DFT results

## cubic SrTiO₃ (Pm3̄m, #221), [110] axis strained uniaxially by -1%
GW (G₀W₀@PBE) results
calculated smallest direct gap: 3.624 eV
observed: unstrained SrTiO3 (perovskite, Pm-3m): smallest direct gap = 3.75 eV (ellipsometry)

## monoclinic Sc₅AlN₆ (P2/m, #10)
SevenNet-l3i5+D3(BJ) (machine-learned potential) results
remark: without LO-TO splitting
top optical phonon: 736 cm-1

## monoclinic VMnAg₅ (Cm, #8)
DFT-PBEsol results
remark: not the ground state
lattice constant a: 9.028 Å
lattice constant b: 3.938 Å
lattice constant c: 6.376 Å
density: 9.528 g/cm³
mean distance to the nearest neighbour: 2.799 Å
β of the conventional cell: 97.19 °

## tetragonal La₂CoHfO₆ (P4/mmm, #123)
PET-OMat-S (machine-learned potential) results
remark: without LO-TO splitting
top optical phonon: 677 cm-1

## Hf2TaNbC4 (Imma), Imma order with 46% unlike pairs
DFT-PBEsol results
volume: 12 Å³/atom

## NbWCN (P3m1), +0.75% biaxial strain in the (0001) plane
DFT-PBE results
volume: 11 Å³/atom

## CuPt-ordered GaP₀.₅As₀.₅
HSE06@PBE results
calculated smallest direct gap: 1.803 eV
observed: GaP0.5As0.5 (alloy, F-43m): smallest direct gap = 2.04 eV (polycrystal, 1e+17 carriers per cm³, 300 K, electroreflectance)

## W4Se5Te3 (P3m1), -2.4% biaxial strain in the (0001) plane
PBE+D3(BJ) results
volume: 21 Å³/atom

## alpha-GeTe (R3m)
DFT-PBEsol results
elastic constant C33: 51.65 GPa
elastic constant C44: 35.90 GPa
Poisson's ratio (Hill average): 0.204
longitudinal speed of sound in a polycrystal: 3.667 km/s
transverse speed of sound in a polycrystal: 2.235 km/s
elastic Debye temperature: 243.8 K
observed: Poisson's ratio = 0.27 (resonant ultrasound spectroscopy at room temperature), longitudinal speed of sound = 3.3 km/s (polycrystal, resonant ultrasound spectroscopy), transverse speed of sound = 1.959 km/s (rhombohedral, ceramic, 300 K, ultrasonic flaw detector), Debye temperature = 215.3 K (rhombohedral, ceramic, 300 K, from elastic constants, derived from ultrasonic sound velocities)

## V3PdHg8 (P4/mmm), on the lattice of V3PdZn8
DFT-PBE results
net moment: 0.1 μB/atom

## rhombohedral BiAlO₃ (R3m, #160), biaxial ε_∥ = -1%, (0001) plane
DFT-PBE results
mean electron mass: 0.31 m_e

## orthorhombic Al₃PAs₂ (Imm2, #44), pressure: 1.5 GPa
DFT-PBE results
lowest optical phonon at the zone centre (negative if imaginary): 93.83 cm⁻¹

## Ge5C (I-4m2)
DFT-PBEsol results
volume: 19 Å³/atom

## orthorhombic Ga₂AlAs₃ (Imm2, #44), [010] axis strained uniaxially by +0.8%
DFT-PBEsol results
volume: 23 Å³/atom

## orthorhombic Fe₂PtNi₉ (Cmmm, #65), [100] axis strained uniaxially by -1.6%
DFT-PBEsol results
density of states within about 0.4 eV of the Fermi level: 1.101 states/eV per atom
spin polarisation near the Fermi level: -48.94 %
largest spin moment on one atom: 2.805 μB
energy relative to the unstrained cell: 2.557 meV/atom
uniaxial stress, positive in tension: -4.668 GPa

## rutile GeO₂
PET-OMat-S+D3(BJ) (machine-learned potential) results
lowest optical phonon at the zone centre (negative if imaginary): 113.8 cm⁻¹

## NiAs-type SnCu, [0001] axis strained uniaxially by -4.5%
DFT-PBE results
density of states within about 0.2 eV of the Fermi level: 0.330 states/eV per atom
mean Fermi velocity: 11.62 10⁵ m/s
uniaxial stress, positive in tension: -7.127 GPa

## Pb2ZrTiO6 (P4/mmm)
DFT (LDA) results
remark: doubtful
mean electron mass: 0.27 m_e

## MnP-type PdGe (Pnma, #62), biaxial ε_∥ = -1%, (010) plane
DFT-PBEsol results
volume: 16 Å³/atom
observed: unstrained PdGe (Pnma): volume = 15.75 Å³/atom (diffraction)

## monoclinic CdCrMnO₄ (C2/c, #15), [100], [010] shear strain component = +3.6%
DFT-PBEsol results
calculated band gap: 0.5 eV

## MgCdZn2O4 (Amm2)
DFT-PBEsol results
longest distance from Mg to its first shell of neighbours: 2.020 Å

## ZnPbO₂, 2D slab
DFT (LDA) results
remark: doubtful
electron affinity: 2.4 eV

## cubic MgPb₂TeO₆, biaxial ε_∥ = -0.75%, (001) plane
PET-OMAD-S (machine-learned potential) results
remark: without LO-TO splitting
top optical phonon: 760 cm-1
observed: unstrained MgPb2TeO6 (Fm-3m): highest zone-centre phonon = 761 cm⁻¹ (powder, Raman)

## triclinic ordered Ge₀.₅Si₀.₅SSe (P1, #1), P1 site ordering, fraction of unlike pairs = 67%
HSE06+D3(BJ) results
remark: doubtful: it includes the strain energy of another functional's geometry
energy relative to the C2 order with 67% unlike pairs: 0.680 meV/atom